First-principles data

Nb$_4$CP$_3$ (space group #156), sulfur at the phosphorus position (site 3 of 6), dopant: S, 16.7% by r²SCAN → unit-cell parameter a 3.311 Å, c 25.17 Å, average distance from the dopant site to its 6 nearest neighbors 2.617 Å, relative variation of the volume per atom 0.174 %
white tin (Sn), (100) surface plane, slab thickness = 11.9 Å by GGA-PBEsol → computed E$_{gap}$ 0.0 eV [observed: bulk Sn (I41/amd): band gap = 0 eV (a metal, no gap)]
Hf2N2O (space group I4/mmm), (101) surface, 11.2 Å film by HSE06@PBE → computed lowest direct band-gap energy E$_{dir}$ 3.972 eV
t-HfO$_2$ (100), slab thickness = 8.8 Å by HSE06@PBE → E$_{vac}$ − E$_{CBM}$ 1.3 eV [observed: HfO2 (phase not stated): electron affinity = 2.5 eV]
kesterite Ag$_2$ZnSiSe$_4$ (100), slab thickness = 6.0 Å by GGA-PBE → nearest-neighbor distance averaged over all atoms 2.357 Å, film thickness t from the outermost nuclear positions 6.275 Å, shortest nearest-neighbor distance 2.214 Å
Li4MgHg2Ge (space group R3m), Pb substituting for Hg (8-fold site), 1 in 8 by GGA-PBEsol → energy of substitution 0.4 eV
IrSn$_2$ (111) (space group #225), slab thickness = 11.0 Å by LDA (remark: doubtful: it includes the strain energy of another functional's geometry) → γ$_{surf}$ 1.0 J/m²
epsilon-FeSi-type NiSi (001), slab thickness = 9.0 Å by GGA-PBE → γ$_{surf}$ 0.8 J/m²